Simulation summary

formula, symmetry, system, functional, remark, result, experimental value
In4PBiSb2, R3m, -, r²SCAN, -, density 5.837 g cm⁻³; mean nearest-neighbour (NN) spacing 2.742 Å; unit-cell parameter a 4.555 Å; c 44.78 Å; average distance from the Bi site to its 4 nearest neighbors 2.869 Å, -
Nb4Hf2CN5, P3m1, -, PET-MAD-S 1.6 (machine-learned potential), -, lowest ω_opt(Γ) (< 0 if imaginary) 75.82 cm^-1, -
Al5AgS8, F-43m, -, LDA, -, volume 17.8 A^3/atom, -
Ga6Se5S, P3m1, +2.4% uniaxial deformation along [1-100], r2SCAN+D3(BJ), -, calculated direct band gap 1.240 eV, -
AlFe2V, Fm-3m, -, GGA-PBEsol, -, bulk modulus 240 GPa, -
ReRh2, Cmcm, at 2.5 GPa, r²SCAN, -, lowest ω_opt(Γ) (< 0 if imaginary) 102.6 cm^-1, -
cotunnite (PbCl2), Pnma, -, LDA (VWN), -, calculated electronic band gap 3.64 eV, "band gap 4.86 eV (orthorhombic, 5 K, from n=1 and n=2 excitons, assumed hydrogenic, exciton series)"
CoAgCuBr4, I-4, "+3% strain along the [110] axis, no transverse cell relaxation", GGA-PBEsol, without LO-TO splitting, highest Γ-point phonon frequency 238 cm^-1, -
PbCl4, I-42m, at 3 GPa, sX-LDA, -, volume 24.4 A^3/atom, "PbCl4 (C2/c) at ambient pressure: volume 30.40 Å³/atom (150 K, diffraction)"
Au2Cu, C2/m, -, r²SCAN, -, density 16.17 g cm⁻³; mean nearest-neighbour (NN) spacing 2.726 Å; unit-cell parameter a 8.818 Å; lattice parameter b 3.930 Å; c 5.646 Å; angle between the a and c axes of the conventional cell 106.1 deg, -
PbTlRh2Ca, I4mm, at p = 5 GPa, GGA-PBEsol, -, volume 21.0 A^3/atom, -
V2SrO6, C2/m, -, HSE, -, bulk modulus 42 GPa, -
Zr3Hf2N4, P-3m1, -, SevenNet-0 (machine-learned potential), -, lowest ω_opt(Γ) (< 0 if imaginary) 51.14 cm^-1, -
HfAg2As2, P-3m1, -, r2SCAN-L, -, formation energy per atom -0.32 eV atom⁻¹, -
K2Sb2STe2Se, P1, -, r²SCAN, without LO-TO splitting, highest Γ-point phonon frequency 329 cm^-1, -
ordered In0.2Ga0.4Al0.4Sb, R3m, -, HSE, -, calculated electronic band gap 0.77 eV, -